Simulation summary

* Zr2AgIn (P4/mmm), (110) surface, 4.4 Å film: PET-MAD-S 1.6 (machine-learned potential) surface energy 1.44 J m-2
* Ca2HfO4 (calcium hafnium oxide) (#55), (100) surface, d_slab = 14.2 Å: vdW-DF-C09 EA 3.00 eV
* TaVMo intermetallic (#129), (100) surface, d_slab = 7.8 Å: MACE-MPA-0 (machine-learned potential) surface energy 2.97 J m-2
* Au3Ag3Al2 (P-62m), neutral O interstitial, 24-atom cell: PBEsol density of electronic states g(E) within roughly 0.4 eV on either side of the Fermi level 0.206 states/eV per atom
* TiMo3Te8 (titanium molybdenum telluride) (#25), F_i (q = 0), 24-atom supercell, referenced to the pure elements: r²SCAN (remark: doubtful: it includes the strain energy of another functional's geometry) formation enthalpy -2.12 eV
* SrBe2N2 (strontium beryllium nitride) (#140): HSE06 V/N 11.8 Å3/atom [experimental value: volume 11.93 Å³/atom (diffraction)]
* Zr3Ni intermetallic (#63), (100) surface, d_slab = 8.0 Å: HSEsol calculated band-gap energy 0.00 eV
* MgRu2Ge2 (P4/mbm), neutral Ru-on-Mg antisite, 30-atom cell, from the pure elements: PBEsol formation enthalpy 0.65 eV